Computed values

We ran SevenNet-0 (machine-learned potential) on Ti2GaC (#160) (+2% uniaxial strain along [1-100], other dimensions held) and found that its total energy per atom referenced to zero strain is 4.158 meV atom⁻¹ and its stress along the uniaxial loading direction (positive for tension) is 4.716 GPa.
We ran HSE03 on Sr2CuMnO3Se (#129) and found that its max. atomic spin moment ms is 3.709 Bohr magnetons. Measurements on it find an ordered moment of 3.76 μB (for Mn, neutron powder diffraction).
When TiAl3-type Pd3In (I4/mmm) is calculated with r²SCAN+rVV10, the N(E) within ~0.2 eV of EF is 0.385 states/eV per atom and the avg. Fermi velocity vF is 6.813 10⁵ m/s.
We ran PET-OMat-S (machine-learned potential) on LaMnSbO6 (#149) (remark: without LO-TO splitting) and found that its ω_max(Γ) is 651 cm-1.